{"formula": "Ag3TaSSe3", "sg": "R3m, No. 160", "xc": "DFT (LDA)", "frequency of the lowest Γ-point optical mode (negative values denote imaginary frequencies) [cm^-1]": 44.32, "one-third of the trace of the high-frequency dielectric tensor": 5.912, "n∞ (orientational average)": 2.432, "Δn (ne − no)": 0.028}
{"formula": "body-centered cubic Li", "case": "uniaxially strained by +2.4% along [001], zero transverse strain", "measured": "unstrained Li (Im-3m): plasma energy 6.4 eV (Drude fit to optical data), plasma energy 6.4 eV (by fitting optical data)", "xc": "OFR2", "density of electronic states g(E) within roughly 0.2 eV on either side of the Fermi level [states/eV per atom]": 0.473, "average electron speed at the Fermi level [10⁵ m/s]": 8.519, "orientationally averaged unscreened plasma frequency [eV]": 6.771, "ħω_p,ab [eV]": 6.783, "ħω_p,c [eV]": 6.746, "directionally averaged resistivity–mean free path product [10⁻¹⁶ Ω m²]": 9.425}
{"formula": "La3NOSe2", "sg": "C2/m, No. 12", "xc": "DFT (PBEsol)", "ΔEf [eV per atom]": -2.32}
{"formula": "HfSeH2", "sg": "R3m, No. 160", "xc": "DFT (r2SCAN)", "frequency of the lowest Γ-point optical mode (negative values denote imaginary frequencies) [cm^-1]": 168.4}
{"formula": "ScCu2Si2", "sg": "I4/mmm", "xc": "DFT (PBEsol)", "theoretical band gap Eg [eV]": 0.00}
{"formula": "CdCo3O4", "sg": "R-3m, No. 166", "xc": "DFT (r2SCAN)", "remark": "not the ground state", "highest spin magnetic moment among all atomic sites [Bohr magnetons]": 2.656}
{"formula": "LaHfSbO6", "sg": "P312, No. 149", "xc": "DFT (r2SCAN)", "remark": "without LO-TO splitting", "ω_max(Γ) [cm^-1]": 660}
{"formula": "V6CN5", "sg": "Amm2, No. 38", "xc": "DFT (PBEsol)", "B0 [GPa]": 305}
{"formula": "FrOsF6", "sg": "R-3m", "case": "-2% biaxial strain in the (10-10) plane", "xc": "hybrid DFT (HSE06)", "highest spin magnetic moment among all atomic sites [Bohr magnetons]": 1.725, "elastic strain energy [meV/atom]": 1.122, "average in-plane stress (σxx + σyy)/2 (tensile > 0) [GPa]": -0.471}
{"formula": "TiNbMoIr", "sg": "F-43m", "xc": "DFT (r2SCAN)", "density of electronic states g(E) within roughly 0.2 eV on either side of the Fermi level [states/eV per atom]": 0.330, "average electron speed at the Fermi level [10⁵ m/s]": 4.340}
{"formula": "Co4NbV3", "sg": "I4/mmm, No. 139", "xc": "DFT (r2SCAN)", "volume per atom [Å^3/atom]": 12.0}
{"formula": "Na2HgBr2I2", "sg": "P1", "xc": "WC", "theoretical minimum vertical band gap [eV]": 2.460}
{"formula": "La2YCu3O6", "sg": "C2/m, No. 12", "xc": "PBEsol+U", "remark": "doubtful", "hole effective mass (harmonic mean over directions) [m0]": 3.528}
{"formula": "SrSc2ZrO6", "sg": "P-3m1", "xc": "PET-OMAD-S (machine-learned potential)", "elastic modulus C44 [GPa]": 51.64, "Poisson's ratio (Voigt–Reuss–Hill average)": 0.339, "longitudinal sound speed in the polycrystalline material [km/s]": 6.892, "polycrystalline transverse sound velocity [km/s]": 3.404, "elastic Debye temperature θD [K]": 478.8}
{"formula": "Zr2CAs", "sg": "P63/mmc, No. 194", "xc": "SevenNet-l3i5 (machine-learned potential)", "ΔEf [eV per atom]": -1.02}
{"formula": "Cs5AgCl4", "sg": "I4/mmm", "xc": "DFT (r2SCAN)", "mass per unit volume [g/cm³]": 3.384, "average distance from each atom to its closest neighbor [Å]": 3.498, "a [Å]": 5.023, "lattice constant c [Å]": 35.56, "mean distance between the chlorine site and the 6 closest atoms [Å]": 3.542}
{"formula": "Ba2InPO6", "sg": "Fm-3m, No. 225", "xc": "SevenNet-0 (machine-learned potential)", "frequency of the lowest Γ-point optical mode (negative values denote imaginary frequencies) [cm^-1]": 123.1}
{"formula": "Al6NP5", "sg": "P3m1, No. 156", "xc": "DFT (r2SCAN)", "electron effective mass m* [m0]": 0.30}
{"formula": "Pb5S3Se2", "sg": "R-3m, No. 166", "case": "-1.5% uniaxial strain parallel to [0001]", "xc": "DFT (PBEsol)", "frequency of the lowest Γ-point optical mode (negative values denote imaginary frequencies) [cm^-1]": 32.92}
{"formula": "Ga2AsSb", "sg": "P3m1, No. 156", "case": "uniaxially strained by +2.4% along [11-20], zero transverse strain", "xc": "DFT (r2SCAN)", "average distance from each atom to its closest neighbor [Å]": 2.535, "min. Ga–1NN distance [Å]": 2.470, "longest Ga–X distance (X = first-shell neighbor) [Å]": 2.680}
{"formula": "Sr2Sn4Sb3As", "sg": "Cm, No. 8", "xc": "DFT (PBEsol)", "isotropic shear modulus μ (Hill approximation) [GPa]": 27.95, "Young's modulus (Voigt–Reuss–Hill average) [GPa]": 68.64, "maximum zone-centre vibrational frequency of the computational cell [cm^-1]": 162.4, "mixing energy relative to SrSn2Sb2 and SrSn2As2 in the R-3m structure [meV/atom]": 7.323, "Poisson's ratio (Voigt–Reuss–Hill average)": 0.228, "longitudinal sound speed in the polycrystalline material [km/s]": 3.649}
{"formula": "scheelite CaWO4", "measured": "highest zone-centre phonon 910 cm⁻¹ (spontaneous Raman)", "xc": "hybrid DFT (HSE06)", "remark": "without LO-TO splitting", "ω_max(Γ) [cm^-1]": 949}
{"formula": "CdB2ZrS3O3", "sg": "P1, No. 1", "xc": "DFT (PBEsol)", "electron effective mass m* [m0]": 1.39}
{"formula": "YPd2Ge2", "sg": "I4/mmm, No. 139", "xc": "DFT (PBEsol)", "remark": "without LO-TO splitting", "ω_max(Γ) [cm^-1]": 272}